DFT results

TiIrPt in P63/mmc, (10-10) surface, 11.3 Å film; GGA-PBEsol; electronic density of states near the Fermi level (within about 0.2 eV) 0.591 states/eV per atom
cubic Ti6Sn2O in No. 225, (1 1 1)-oriented surface, film thickness 4.8 Å; r²SCAN; electronic density of states near the Fermi level (within about 0.2 eV) 1.128 states/eV per atom
Zn4SbP3I4 in Cm; rev-vdW-DF2; E_form -0.5 eV per atom
monoclinic Ga5AlN6 in No. 6, neutral O interstitial, 24 atoms/cell; N12-SX; calculated largest energy gap near the Fermi level 3.610 eV; calculated gap between the highest occupied and lowest unoccupied levels 3.610 eV
AgZnPS4 in I-4; WC; bulk elastic modulus 38 GPa
Hf2PdCu in P4/mmm, Zr substituting for Hf, 1 in 16; MACE-MPA-0 (machine-learned potential); substitution energy 0.0 eV
tetragonal ZrNbZn6 in No. 123, Mg at the Zn position (next to 4 Nb and 8 Zn), site fraction 1/24; BEEF-vdW; substitution energy 0.4 eV
SrMg2H6 in P-31m; r²SCAN; E_form -0.4 eV per atom
tetragonal Hf4FeSi in No. 124; GAM (remark: doubtful: it includes the strain energy of another functional's geometry); E_form -0.4 eV per atom
IrNi2 in I4/mmm, (001) surface, 15.4 Å film; HSE; electronic density of states near the Fermi level (within about 0.2 eV) 1.005 states/eV per atom
hexagonal Ca2HfIr3 in No. 194; PET-OMat-S (machine-learned potential) (remark: without LO-TO splitting); highest Γ-point phonon frequency 246 cm^-1
trigonal LaAu2ZnGa2 in No. 164, (10-10)-oriented surface, film thickness 11.4 Å; HSE; work function Φ 4.4 eV
monoclinic copper diphosphide in No. 14, (0 0 1)-oriented surface, film thickness 3.4 Å; HSE06+D3(BJ); calculated band gap 0.0 eV; vs experiment: bulk CuP2 (P21/c): band gap 1.55 eV (optical absorption edge at room temperature)
tetragonal HfZrN2O in No. 107, neutral missing Zr atom, 25 atoms/cell; HSE; calculated largest energy gap near the Fermi level 1.536 eV; calculated gap between the highest occupied and lowest unoccupied levels 0.538 eV; total spin magnetic moment of the cell 4 μB; largest local magnetic moment (spin contribution) 0.527 μB
rhombohedral ordered In0.6Ga0.4N in No. 160; HSE; calculated largest energy gap near the Fermi level 1.051 eV; calculated gap between the highest occupied and lowest unoccupied levels 1.051 eV
tetragonal ordered Mg0.125Zn0.875O in No. 121, P at the O position (next to 4 Zn), site fraction 1/16; vdW-DF-C09 (remark: doubtful); total spin magnetic moment of the cell 0.333 μB; largest local magnetic moment (spin contribution) 0.149 μB
tetragonal BaGeP2 in No. 122, (1 1 0)-oriented surface, film thickness 20.3 Å; GGA-PBEsol; conduction band minimum below the vacuum level 3.1 eV
hexagonal Ir2B3 in No. 194, neutral He interstitial, 70 atoms/cell; r²SCAN (remark: doubtful: the cells may differ in a second way, such as a distortion that only some of them made, so their differences needn't come from the stated change); electronic density of states near the Fermi level (within about 0.4 eV) 0.210 states/eV per atom
tetragonal Hf3Zn2 in No. 123, (1 1 0)-oriented surface, film thickness 4.6 Å; WC; work function Φ 3.7 eV
tetragonal La2Pt3AgSn4 in No. 115, neutral missing La atom, 30 atoms/cell; HSE; electronic density of states near the Fermi level (within about 0.4 eV) 0.382 states/eV per atom
NbWS2Se2 in Cm, Cl substituting for S (site 3 of 4), 1 in 8; r2SCAN+D3(BJ) (remark: doubtful: the average over energy may be far from the value at the Fermi level itself, and can even change the other way); electronic density of states near the Fermi level (within about 0.4 eV) 0.349 states/eV per atom
trigonal MgCd5Se4Te2 in No. 156; LDA; calculated gap between the highest occupied and lowest unoccupied levels 0.055 eV
eta-Ti3N2 in No. 166, (11-20)-oriented surface, film thickness 8.9 Å; HSE; work function Φ 2.9 eV
tetragonal Zr2AuAg in No. 139, (1 0 0)-oriented surface, film thickness 4.2 Å; GGA-PBEsol (remark: doubtful); electronic density of states near the Fermi level (within about 0.2 eV) 1.346 states/eV per atom